DFT results

With DFT (r2SCAN), we obtain for SrTiGe2O7 [C2] (at 600 K) a lattice thermal conductivity (a) of 2.2 W/(m K), a lattice thermal conductivity (b) of 1.7 W/(m K) and a lattice thermal conductivity (c) of 2.3 W/(m K).
Calculations on Sr₂CaP₄ [Fdd2] (temperature: 300 K) with r²SCAN+rVV10 yield a lattice thermal conductivity (a) of 2.5 W/(m K), a lattice thermal conductivity (b) of 1.8 W/(m K) and a lattice thermal conductivity (c) of 2.6 W/(m K).
Calculations on ScGe2 [Cmcm] (at 600 K) with DFT (r2SCAN) (remark: metallic, and in good metals electrons carry most of the heat; by r2SCAN, their part is 38 W/(m K) at 300 K; the lattice part leaves out scattering by electrons, so may be too high) yield a lattice thermal conductivity (a) of 3.7 W/(m K), a lattice thermal conductivity (b) of 1.9 W/(m K) and a lattice thermal conductivity (c) of 4.3 W/(m K).
Calculations on TaOF₃ [Cmcm] (temperature: 300 K) with r²SCAN+rVV10 yield a lattice thermal conductivity (a) of 1.3 W/(m K), a lattice thermal conductivity (b) of 7.1 W/(m K) and a lattice thermal conductivity (c) of 9.2 W/(m K).
Calculations on BaMn(PO₄)₂ [P3̄] (temperature: 600 K) with r²SCAN+U yield a lattice thermal conductivity (a) of 2.9 W/(m K), a lattice thermal conductivity (b) of 2.9 W/(m K) and a lattice thermal conductivity (c) of 1.3 W/(m K).
With r²SCAN+rVV10, we obtain for Cd₂Zn₂Te₃Se [C2] (temperature: 300 K) a lattice thermal conductivity of 4.6 W/(m K), an isotopically pure lattice thermal conductivity of 4.7 W/(m K), a lattice thermal conductivity in 100 nm grains of 2.3 W/(m K), a lattice thermal diffusivity of 3.4 mm²/s, an isochoric heat capacity of 1.35 MJ/(m³ K) and a heat capacity weighted anharmonic linewidth percent of frequency of 1.6.
Calculations on chalcopyrite LiInSe2 [I-42d] (at 300 K) with r²SCAN+rVV10 yield a lattice thermal conductivity (a) of 6.1 W/(m K), a lattice thermal conductivity (b) of 6.1 W/(m K) and a lattice thermal conductivity (c) of 8.0 W/(m K). In experiments on LiInSe2 (Pna21), the thermal conductivity is 4.9 W/(m K) (295 K).
With DFT (r2SCAN), we obtain for rhombohedral LaGaO₃ (temperature: 300 K) a lattice thermal conductivity (a) of 3.1 W/(m K), a lattice thermal conductivity (b) of 3.1 W/(m K) and a lattice thermal conductivity (c) of 4.0 W/(m K).
With DFT (r2SCAN), we obtain for Ag₄GeP₁₀ [R3m] (temperature: 300 K) (remark: metallic, and in good metals electrons carry most of the heat; the lattice part leaves out scattering by electrons, so may be too high) a lattice thermal conductivity (a) of 1.9 W/(m K), a lattice thermal conductivity (b) of 1.9 W/(m K) and a lattice thermal conductivity (c) of 2.0 W/(m K).
With DFT (r2SCAN), we obtain for CuScS2 [C2/m] (at 600 K) a lattice thermal conductivity (a) of 1.6 W/(m K), a lattice thermal conductivity (b) of 1.9 W/(m K) and a lattice thermal conductivity (c) of 1.4 W/(m K).
Calculations on orthorhombic LaYbO₃ [Pnma] (temperature: 300 K) with DFT (r2SCAN) yield a lattice thermal conductivity (a) of 3.0 W/(m K), a lattice thermal conductivity (b) of 2.9 W/(m K) and a lattice thermal conductivity (c) of 2.9 W/(m K).
Calculations on Cd3(BO3)2 [Pnnm] (at 600 K) with DFT (r2SCAN) yield a lattice thermal conductivity of 1.9 W/(m K), an isotopically pure lattice thermal conductivity of 2.0 W/(m K), a lattice thermal conductivity in 100 nm grains of 1.6 W/(m K), a lattice thermal diffusivity of 0.63 mm²/s, an isochoric heat capacity of 3.07 MJ/(m³ K) and a heat capacity weighted anharmonic linewidth percent of frequency of 6.7.
With DFT (r2SCAN), we obtain for Hf₂Pt₂InBi [I4̄2d] (temperature: 300 K) a lattice thermal conductivity (a) of 8.9 W/(m K), a lattice thermal conductivity (b) of 8.9 W/(m K) and a lattice thermal conductivity (c) of 8.0 W/(m K).
Calculations on InAlSb2 [P-4m2] (at 600 K) with r²SCAN+rVV10 yield a lattice thermal conductivity of 6.8 W/(m K), an isotopically pure lattice thermal conductivity of 6.8 W/(m K), a lattice thermal conductivity in 100 nm grains of 3.5 W/(m K), a lattice thermal diffusivity of 5.3 mm²/s, an isochoric heat capacity of 1.28 MJ/(m³ K) and a heat capacity weighted anharmonic linewidth percent of frequency of 1.5.
Calculations on AuIrS₂ [P6₃/mmc] (temperature: 600 K) with DFT (r2SCAN) yield a lattice thermal conductivity (a) of 17 W/(m K), a lattice thermal conductivity (b) of 17 W/(m K) and a lattice thermal conductivity (c) of 20 W/(m K).
With DFT (r2SCAN), we obtain for InAlO₃ [P6₃/mmc] (temperature: 300 K) a lattice thermal conductivity (a) of 30 W/(m K), a lattice thermal conductivity (b) of 30 W/(m K) and a lattice thermal conductivity (c) of 26 W/(m K).
Calculations on SrBiO(AsO4) [P-1] (at 600 K) with DFT (r2SCAN) yield a lattice thermal conductivity of 1.6 W/(m K), an isotopically pure lattice thermal conductivity of 1.6 W/(m K), a lattice thermal conductivity in 100 nm grains of 1.4 W/(m K), a lattice thermal diffusivity of 0.67 mm²/s, an isochoric heat capacity of 2.43 MJ/(m³ K) and a heat capacity weighted anharmonic linewidth percent of frequency of 6.2.
Calculations on hexagonal BaAl₂O₄ [P6₃] (temperature: 300 K) with DFT (r2SCAN) yield a lattice thermal conductivity (a) of 0.98 W/(m K), a lattice thermal conductivity (b) of 0.98 W/(m K) and a lattice thermal conductivity (c) of 2.2 W/(m K).
With r²SCAN+rVV10, we obtain for Ta3SBr7 [Cm] (at 600 K) a lattice thermal conductivity of 2.1 W/(m K), an isotopically pure lattice thermal conductivity of 2.1 W/(m K), a lattice thermal conductivity in 100 nm grains of 1.5 W/(m K), a lattice thermal diffusivity of 1.3 mm²/s, an isochoric heat capacity of 1.63 MJ/(m³ K) and a heat capacity weighted anharmonic linewidth percent of frequency of 1.9.
Calculations on AgBiIn4S8 [R3m] (at 300 K) with DFT (r2SCAN) yield a lattice thermal conductivity (a) of 1.6 W/(m K), a lattice thermal conductivity (b) of 1.6 W/(m K) and a lattice thermal conductivity (c) of 1.9 W/(m K).
Calculations on KGa₃ [I4̄m2] (temperature: 300 K) with DFT (r2SCAN) yield a lattice thermal conductivity of 1.3 W/(m K), an isotopically pure lattice thermal conductivity of 1.3 W/(m K), a lattice thermal conductivity in 100 nm grains of 1.0 W/(m K), a lattice thermal diffusivity of 0.79 mm²/s, an isochoric heat capacity of 1.67 MJ/(m³ K) and a heat capacity weighted anharmonic linewidth percent of frequency of 2.9.
With DFT (r2SCAN), we obtain for Ba₂CuO₃ [Immm] (temperature: 300 K) a lattice thermal conductivity of 5.6 W/(m K), an isotopically pure lattice thermal conductivity of 5.6 W/(m K), a lattice thermal conductivity in 100 nm grains of 3.7 W/(m K), a lattice thermal diffusivity of 2.6 mm²/s, an isochoric heat capacity of 2.16 MJ/(m³ K) and a heat capacity weighted anharmonic linewidth percent of frequency of 3.1.
With DFT (r2SCAN), we obtain for WRu₃ [P6̄m2] (temperature: 600 K) (remark: metallic, and in good metals electrons carry most of the heat; by r2SCAN, their part is 40 W/(m K) at 300 K; the lattice part leaves out scattering by electrons, so may be too high) a lattice thermal conductivity (a) of 11 W/(m K), a lattice thermal conductivity (b) of 11 W/(m K) and a lattice thermal conductivity (c) of 4.8 W/(m K).
Calculations on Li₃PS₄ [Pmn2₁] (temperature: 600 K) with DFT (r2SCAN) yield a lattice thermal conductivity of 2.1 W/(m K), an isotopically pure lattice thermal conductivity of 2.1 W/(m K), a lattice thermal conductivity in 100 nm grains of 1.7 W/(m K), a lattice thermal diffusivity of 1.1 mm²/s, an isochoric heat capacity of 2.00 MJ/(m³ K) and a heat capacity weighted anharmonic linewidth percent of frequency of 5.3.
Calculations on NiMnF₆ [R3̄] (temperature: 600 K) with r²SCAN+U yield a lattice thermal conductivity (a) of 4.0 W/(m K), a lattice thermal conductivity (b) of 4.0 W/(m K) and a lattice thermal conductivity (c) of 5.4 W/(m K).
Calculations on elpasolite Rb₂NaGaF₆ (temperature: 300 K) with DFT (r2SCAN) yield a lattice thermal conductivity of 2.6 W/(m K), an isotopically pure lattice thermal conductivity of 2.6 W/(m K), a lattice thermal conductivity in 100 nm grains of 2.0 W/(m K), a lattice thermal diffusivity of 1.0 mm²/s, an isochoric heat capacity of 2.49 MJ/(m³ K) and a heat capacity weighted anharmonic linewidth percent of frequency of 4.8.
Calculations on Gd₃AlO₆ [Cmc2₁] (temperature: 600 K) with DFT (r2SCAN) yield a lattice thermal conductivity (a) of 2.5 W/(m K), a lattice thermal conductivity (b) of 2.0 W/(m K) and a lattice thermal conductivity (c) of 3.2 W/(m K).
Calculations on SrCaP₂ [P6̄2m] (temperature: 600 K) with r²SCAN+rVV10 yield a lattice thermal conductivity of 2.8 W/(m K), an isotopically pure lattice thermal conductivity of 2.8 W/(m K), a lattice thermal conductivity in 100 nm grains of 2.1 W/(m K), a lattice thermal diffusivity of 1.8 mm²/s, an isochoric heat capacity of 1.56 MJ/(m³ K) and a heat capacity weighted anharmonic linewidth percent of frequency of 3.5.
Calculations on Rh₂S₃ [R3̄c] (temperature: 600 K) with DFT (r2SCAN) yield a lattice thermal conductivity of 12 W/(m K), an isotopically pure lattice thermal conductivity of 12 W/(m K), a lattice thermal conductivity in 100 nm grains of 7.3 W/(m K), a lattice thermal diffusivity of 4.9 mm²/s, an isochoric heat capacity of 2.44 MJ/(m³ K) and a heat capacity weighted anharmonic linewidth percent of frequency of 0.85.
With DFT (r2SCAN), we obtain for Ge3O4 [Pbam] (at 300 K) a lattice thermal conductivity (a) of 7.1 W/(m K), a lattice thermal conductivity (b) of 4.3 W/(m K) and a lattice thermal conductivity (c) of 21 W/(m K).
Calculations on CdIn₄Sb₄Se [R3m] (temperature: 300 K) with r²SCAN+rVV10 yield a lattice thermal conductivity (a) of 6.8 W/(m K), a lattice thermal conductivity (b) of 6.8 W/(m K) and a lattice thermal conductivity (c) of 6.0 W/(m K).
With DFT (r2SCAN), we obtain for ZrSn₂O₆ [P3̄1m] (temperature: 600 K) a lattice thermal conductivity (a) of 8.1 W/(m K), a lattice thermal conductivity (b) of 8.1 W/(m K) and a lattice thermal conductivity (c) of 7.2 W/(m K).